r2SCAN+rVV10 predicts that orthorhombic CsScSnSe<sub>3</sub> (space group Cmcm) has a net magnetic moment μ of 0.0 μB/atom.

r2SCAN meta-GGA gives OsPS (space group P21/c) a ρ of 9.11 g/cc, a ΔE vs. competing phases of 113 meV atom⁻¹ and a cohesive energy of 5.27 eV/atom. In experiments on it, the density is 9.24 g/cm³ (arsenopyrite type, 298 K, X-ray density).

r2SCAN+rVV10 predicts that CdI2-type zirconium ditelluride has a ΔH<sub>f</sub> of -1.1 eV/atom. Measurements on it find a formation enthalpy of -294.1 kJ/mol (powder, 298.15 K, fluorine combustion calorimetry).

DFT (PBE) predicts that Rb<sub>2</sub>NaFeF<sub>6</sub> elpasolite has an average volume per atom of 16 Å3/atom. Measurements on it find a volume of 15.15 Å³/atom (293 K, diffraction).

r2SCAN+rVV10 predicts that YMn2O5(OH) (space group P21, monoclinic) has a ρ of 4.85 g/cc and a cohesive energy of 5.50 eV/atom.

r2SCAN+rVV10 gives rhombohedral LiPt<sub>2</sub>AlO<sub>6</sub> (space group R3) a net magnetic moment μ of 0.0 μB/atom.

DFT (PBE) predicts that monoclinic CsRaLuCl<sub>6</sub> (space group Pc) has a ρ of 3.88 g/cc and a cohesive energy of 3.99 eV/atom.

HSE06 hybrid DFT gives orthorhombic BaAgF<sub>4</sub> (space group Cmc2<sub>1</sub>) a theoretical E<sub>g</sub> (direct) of 2.87 eV.

r2SCANh gives monoclinic Ag<sub>3</sub>CuS<sub>2</sub> (space group C2/m) an average volume per atom of 20 Å3/atom. In experiments on Ag3CuS2 (I41/amd), the volume is 18.41 Å³/atom (diffraction).

r2SCAN meta-GGA gives tetragonal Na<sub>2</sub>CoN (space group P4/mmm) a net magnetic moment μ of 0.0 μB/atom.

r2SCAN meta-GGA predicts that hexagonal MnFe<sub>2</sub>Co<sub>3</sub> (space group P-62m) has an average volume per atom of 11 Å3/atom.

r2SCAN meta-GGA gives orthorhombic HfNiB (space group Pnma) a ρ of 11.57 g/cc, a ΔE vs. competing phases of 151 meV atom⁻¹, a cohesive energy of 6.37 eV/atom and a DOS(E<sub>F</sub>) of 0.82 per eV per atom.

r2SCAN meta-GGA gives orthorhombic CrThS<sub>3</sub> (space group Pnma) a net magnetic moment μ of 0.0 μB/atom.

r2SCAN meta-GGA predicts that tetragonal ZnCrSe<sub>2</sub> (space group I-42d) has an average volume per atom of 24 Å3/atom.

HSE06 hybrid DFT gives tetragonal CoMn<sub>3</sub>Te<sub>4</sub> (space group P-42m) a theoretical band gap of 1.5 eV.

r2SCAN+rVV10 predicts that B1 rubidium fluoride has a ΔH<sub>f</sub> of -2.9 eV/atom. As measured, it has a formation enthalpy of -131 kcal/mol (rock salt).

r2SCAN meta-GGA predicts that cubic Y<sub>2</sub>Mg<sub>3</sub>Rh<sub>8</sub>Bi<sub>3</sub> (space group Pm-3m) has a net magnetic moment μ of 0.1 μB/atom.

r2SCAN meta-GGA predicts that tetragonal CaVH<sub>4</sub> (space group P4/mmm) has a ΔH<sub>f</sub> of -0.4 eV/atom.

DFT (PBEsol) predicts that tetragonal CsGaO<sub>2</sub> (space group I-42d) has a net magnetic moment μ of 0.0 μB/atom.

r2SCAN+rVV10 gives HgBeSiS4 (space group I-4) a ρ of 4.34 g/cc, a ΔE vs. competing phases of 26 meV atom⁻¹ and a cohesive energy of 3.83 eV/atom.

HSE06 hybrid DFT predicts that Sr2Hf2Ta2O11 (space group C2/c) has a theoretical E<sub>g</sub> (direct) of 5.10 eV, a theoretical band gap in the presence of spin-orbit coupling of 4.88 eV, a ρ of 8.28 g/cc and a ΔE vs. competing phases of 28 meV atom⁻¹.

DFT (PBE) predicts that orthorhombic CaCO<sub>3</sub> (calcium carbonate) (space group P2<sub>1</sub>2<sub>1</sub>2<sub>1</sub>) has a net magnetic moment μ of 0.0 μB/atom.

HSE06 hybrid DFT gives orthorhombic BiInO<sub>3</sub> (bismuth indate) (space group Pna2<sub>1</sub>) a theoretical E<sub>g</sub> (direct) of 4.29 eV.

r2SCAN meta-GGA predicts that Li8Co2O7 (space group P-31m) (no spin) has an average volume per atom of 9 Å3/atom.

r2SCAN meta-GGA gives orthorhombic TaV<sub>2</sub>PN (space group Cmcm) a G of 113 GPa and a Young modulus of 294 GPa.

r2SCAN+rVV10 predicts that orthorhombic BiIrSe<sub>2</sub>S (space group Pnma) has an average volume per atom of 22 Å3/atom.

r2SCAN meta-GGA predicts that Zr3Co5CuSn3 (space group P3m1) has a ΔH<sub>f</sub> of -0.4 eV/atom.

PBEsol, harmonic predicts that ScBeGa (space group P63/mmc) has a PBEsol frequency of the lowest zone-center optical mode (imaginary given as negative) of -225 cm-1, a highest Γ-point phonon frequency without LO-TO splitting (PBEsol) of 491 cm-1, a minimum phonon wavenumber over wave vectors that double the unit cell (DFT-PBEsol, negative when imaginary) of -48 cm-1, a GGA-PBEsol frequency of the leading phonon instability (negative, 0 if absent) of -225 cm-1 and an ω<sub>max</sub> (PBEsol phonons) of 520 cm-1.

r2SCAN meta-GGA predicts that rhombohedral NaHF<sub>2</sub> (sodium hydrogen difluoride) (space group R-3m) has a net magnetic moment μ of 0.0 μB/atom.

PBE+U predicts that alpha-sodium manganese dioxide (space group C2/m) has a ΔH<sub>f</sub> of -2.0 eV/atom.

HSEsol predicts that rhombohedral MgCd<sub>2</sub>TeO<sub>6</sub> (space group R3) has an average volume per atom of 11 Å3/atom.

r2SCAN meta-GGA predicts that cubic Ti<sub>2</sub>RuOs<sub>3</sub>Ge<sub>2</sub> (space group Pn-3m) has a ΔH<sub>f</sub> of -0.5 eV/atom.